{"compound": "AgCrSeTe", "space_group": "R3m", "system": "+1.5% biaxial strain parallel to (0001)", "method": "LDA", "cell volume per atom [Å^3/atom]": 22.4}
{"compound": "HfNbV2O8", "space_group": "P2/m", "system": "+3% biaxial strain in the (001) plane", "method": "CHGNet 0.3.0 (machine-learned potential)", "cell volume per atom [Å^3/atom]": 11.7}
{"compound": "CdMgO6Zn4", "space_group": "Cm", "method": "r²SCAN", "cell volume per atom [Å^3/atom]": 12.5}
{"compound": "C3GeSn4", "space_group": "R3m", "method": "LDA", "cell volume per atom [Å^3/atom]": 17.6}
{"compound": "HfO8SiZr2", "space_group": "P-4m2", "method": "PET-OMat-S (machine-learned potential)", "cell volume per atom [Å^3/atom]": 11.0}
{"compound": "Al4SSe2Te", "space_group": "P3m1", "method": "PBE+D3(BJ)", "cell volume per atom [Å^3/atom]": 25.1}
{"compound": "MnTe", "space_group": "P63/mmc", "method": "LDA", "cell volume per atom [Å^3/atom]": 17.3, "lab value": "MnTe (Fm-3m): volume 26.73 Å³/atom (diffraction)"}
{"compound": "BGaP2", "space_group": "Ima2", "method": "GGA-PBEsol", "cell volume per atom [Å^3/atom]": 15.6}
{"compound": "GaSeTeTl", "space_group": "Cm", "method": "rev-vdW-DF2", "cell volume per atom [Å^3/atom]": 28.3}
{"compound": "B4Fe7Mn", "space_group": "Cmm2", "system": "+2.4% biaxial strain parallel to (001)", "method": "MACE-MPA-0 (machine-learned potential)", "cell volume per atom [Å^3/atom]": 9.3}
{"compound": "Al2As3Cr6GaMg", "space_group": "P-6m2", "system": "+0.5% biaxial strain parallel to (0001)", "method": "PET-OMAD-S (machine-learned potential)", "cell volume per atom [Å^3/atom]": 13.8}
{"compound": "ordered W0.75Mo0.25", "space_group": "P2/m", "system": "uniaxially strained by -1.5% along [100]", "method": "EAM (force field)", "cell volume per atom [Å^3/atom]": 15.8}
{"compound": "antifluorite K2Se", "space_group": "Fm-3m", "system": "+1.5% biaxial strain in the (001) plane", "method": "SevenNet-0 (machine-learned potential)", "cell volume per atom [Å^3/atom]": 39.6, "lab value": "unstrained K2Se (Fm-3m): volume 37.69 Å³/atom (diffraction)"}
{"compound": "NbS4W", "space_group": "Cm", "system": "+1.2% biaxial strain parallel to (100)", "method": "PBE+D3(BJ)", "cell volume per atom [Å^3/atom]": 18.1}
{"compound": "Hf2N4NbZr", "space_group": "Cmmm", "system": "uniaxially strained by -1.5% along [001]", "method": "r²SCAN", "cell volume per atom [Å^3/atom]": 11.4}
{"compound": "bismuth fluoride", "space_group": "Pnma", "method": "PET-OMAD-S+D3(BJ) (machine-learned potential)", "cell volume per atom [Å^3/atom]": 13.1, "lab value": "BiF3 (Fm-3m): volume 12.09 Å³/atom (295 K, diffraction)"}
{"compound": "CdBe2Ge2", "space_group": "P4/nmm", "method": "PET-OMAD-S (machine-learned potential)", "cell volume per atom [Å^3/atom]": 15.3}
{"compound": "sodium chlorostannate", "space_group": "Fm-3m", "method": "GGA-PBEsol", "cell volume per atom [Å^3/atom]": 25.7}
{"compound": "molybdenum phosphide", "space_group": "P-6m2", "system": "+2.4% biaxial strain parallel to (0001)", "method": "GGA-PBE", "cell volume per atom [Å^3/atom]": 15.0, "lab value": "unstrained MoP (P-6m2): volume 14.35 Å³/atom (diffraction)"}
{"compound": "Al2GaN3", "space_group": "Cm", "system": "uniaxially strained by -3.6% along [100]", "method": "SevenNet-l3i5 (machine-learned potential)", "cell volume per atom [Å^3/atom]": 10.8}
{"compound": "As2BiGa2In", "space_group": "P3m1", "method": "GGA-PBEsol", "cell volume per atom [Å^3/atom]": 27.4}
{"compound": "AlB3P4", "space_group": "Pmm2", "system": "pressurized to 1.5 GPa", "method": "r2SCAN+D3(BJ)", "cell volume per atom [Å^3/atom]": 17.0}
{"compound": "ordered MnS0.5Se0.5", "space_group": "R-3m", "system": "+3% biaxial strain parallel to (0001)", "method": "SevenNet-0 (machine-learned potential)", "cell volume per atom [Å^3/atom]": 19.3}
{"compound": "ordered Si0.5Ge0.5", "space_group": "P-6m2", "method": "SCAN", "cell volume per atom [Å^3/atom]": 21.3}
{"compound": "ZnSnN2", "space_group": "P3m1", "method": "PET-OMat-S (machine-learned potential)", "cell volume per atom [Å^3/atom]": 14.0}
{"compound": "ordered Ta0.5Nb0.5Co3", "space_group": "P4/mmm", "system": "+2.4% biaxial strain parallel to (100)", "method": "SevenNet-0 (machine-learned potential)", "cell volume per atom [Å^3/atom]": 12.3}
{"compound": "GdNaSSe", "space_group": "R3m", "method": "GGA-PBEsol", "cell volume per atom [Å^3/atom]": 24.0}
{"compound": "platinum ditelluride", "space_group": "P-3m1", "method": "rev-vdW-DF2", "cell volume per atom [Å^3/atom]": 26.0, "lab value": "volume 24.43 Å³/atom (diffraction)"}
{"compound": "MoTe8V2W", "space_group": "Pmm2", "system": "-0.75% biaxial strain parallel to (010)", "method": "rev-vdW-DF2", "cell volume per atom [Å^3/atom]": 24.6}
{"compound": "Sr2ZnTeO6", "space_group": "C2/m", "system": "+0.75% biaxial strain in the (001) plane", "method": "GGA-PBEsol", "cell volume per atom [Å^3/atom]": 12.7}
{"compound": "HfS6Zr2", "space_group": "Immm", "method": "GGA-PBEsol", "cell volume per atom [Å^3/atom]": 19.6}
{"compound": "Chevrel-phase LiMo6Se8", "system": "-3% biaxial strain parallel to (0001)", "method": "GGA-PBEsol", "cell volume per atom [Å^3/atom]": 18.9}